Simulation summary

| Crystal | Symmetry | Case | Theory | Remark | Result | lab value |
|---|---|---|---|---|---|---|
| orthorhombic ordered Ta0.5Nb0.5 (221) | #65 | - | DFT-r2SCAN | - | surface energy σ 2.67 J/m2 | - |
| ScOI | Pmmn | - | rev-vdW-DF2 | - | magnetic moment 0.00 μB per atom | - |
| orthorhombic Ga6Te5Se | #36 | start: r²SCAN | G0W0 from r2SCAN | - | min. E_g^dir (G0W0, r2SCAN start) 1.63 eV; E_g,dir − E_g (G0W0 on r2SCAN) 0.11 eV | - |
| tetragonal Ba2NiScSbO3 (001) | #129 | spin-paired calculation | r2SCAN+rVV10 | - | surface energy σ 0.74 J/m2 | - |
| monoclinic Sc2Hf3N6 | #12 | - | DFT-r2SCAN | - | mass density 8.54 g cm⁻³; decomposition energy ΔE_d (compound minus competing phases) 54 meV per atom; cohesion energy 7.02 eV atom⁻¹ | - |
| monoclinic Cu3PSe3S | #8 | - | DFT-r2SCAN | - | magnetic moment 0.00 μB per atom | - |
| ZnAlCrS4 | P3m1 | - | DFT-r2SCAN | - | shear modulus G 30 GPa; tensile modulus 77 GPa | - |
| Hf4Ge3 | I-43d | (211) surface | DFT-r2SCAN | - | surface energy σ 1.90 J/m2 | - |
| Pt2B | Cmcm | - | r2SCAN+rVV10 | - | mean atomic volume 12.6 Å³/atom | - |
| ZrSnS3 | Pnma | (101) surface | r2SCAN+rVV10 | - | surface energy σ 0.28 J/m2 | - |
| Y2BeB2O7 | P-421m | - | DFT-r2SCAN | - | formation energy from the elements -3.30 eV atom⁻¹ | - |
| Al2AsP | Pna21 | (100) surface, against: water | HSE06, as a correction to r2SCAN+rVV10 | - | HSE06 ionization potential 5.91 eV; HSE06 electron affinity 3.39 eV | - |
| tetragonal NaAlTe2 (100) | #140 | - | r2SCAN+rVV10 | - | surface energy σ 0.26 J/m2 | - |
| KNaCdTe2 | Cmc21 | interstitial H | the study of a defect (r2SCAN+rVV10, against HSE06's band edges) | - | E_f(defect) at E_F = (E_V + E_C)/2 for the most favorable chemical potentials 1.83 eV | - |
| Zn2Ni(BF4)2F6 | R-3 | (0001) surface | r2SCAN+rVV10 | - | electron affinity χ from a semilocal functional 9.18 eV; semi-local DFT ionization potential (IP) 11.15 eV | - |
| RbLiO | P4/nmm | - | optB86b-vdW | - | mass density 3.92 g cm⁻³; decomposition energy ΔE_d (compound minus competing phases) 18 meV per atom | - |
| monoclinic AgHf4C2S4 | #10 | - | DFT-r2SCAN | - | magnetic moment 0.00 μB per atom | - |
| tetragonal CaCu4P2 | #136 | - | DFT-r2SCAN | - | shear modulus G 61 GPa; tensile modulus 156 GPa | - |
| monoclinic LaNbO4 | #13 | - | r2SCAN+rVV10 | - | mass density 6.00 g cm⁻³; decomposition energy ΔE_d (compound minus competing phases) 5 meV per atom; cohesion energy 7.20 eV atom⁻¹ | LaNbO4 (monoclinic, C2/c): density = 5.906 g/cm³ (powder, X-ray density, XRD unit cell) |
| monoclinic ordered In0.5Al0.5Te (112) | #15 | - | r2SCAN+rVV10 | perhaps lowered by a distortion | surface energy σ 0.30 J/m2 | - |
| orthorhombic Ca2Mg2ThGe3O12 | #73 | - | DFT-r2SCAN | - | formation energy from the elements -2.70 eV atom⁻¹ | - |
| monoclinic Bi14O16(SO2)(SO4)4 | #5 | - | DFT-HSE06 | - | computed direct gap E_g^dir 1.96 eV | - |
| hexagonal FeAl2Si (11-20) | #194 | spin-paired calculation | DFT-r2SCAN | - | work function 4.57 eV | - |
| Ca4IrSn12 | Im-3m | - | DFT-r2SCAN | - | K_0 55 GPa | - |
| NiPd2 | P-3m1 | (0001) surface | DFT-r2SCAN | - | work function 4.62 eV | - |
| TiO2 | C2/m | - | DFT-r2SCAN | - | formation energy from the elements -3.31 eV atom⁻¹ | TiO2 (P42/mnm): formation enthalpy = -943.9 kJ/mol (298 K, CODATA review of thermochemical data) |
| monoclinic KSrPtIrO6 | #11 | - | DFT-r2SCAN | - | maximum local magnetic moment 0.68 μB; spontaneous magnetization 0.00 T; FM stabilisation energy against the most favourable competing order -18 meV per magnetic atom | - |
| tetragonal LiCuI2 | #122 | - | HSE06+D3 | - | mean atomic volume 28.0 Å³/atom | - |
| monoclinic CuMn2GaO6 | #15 | - | r2SCAN+U | - | magnetic moment 0.00 μB per atom | - |
| monoclinic ordered Mg0.8Zn0.2O | #12 | - | DFT-r2SCAN | - | magnetic moment 0.00 μB per atom | - |
| monoclinic Mg3RuI8 | #10 | - | HSE06+D3 | - | formation energy from the elements -0.97 eV atom⁻¹ | - |
| orthorhombic Li2Ni2B | #55 | - | DFT-r2SCAN | - | mean atomic volume 10.9 Å³/atom | - |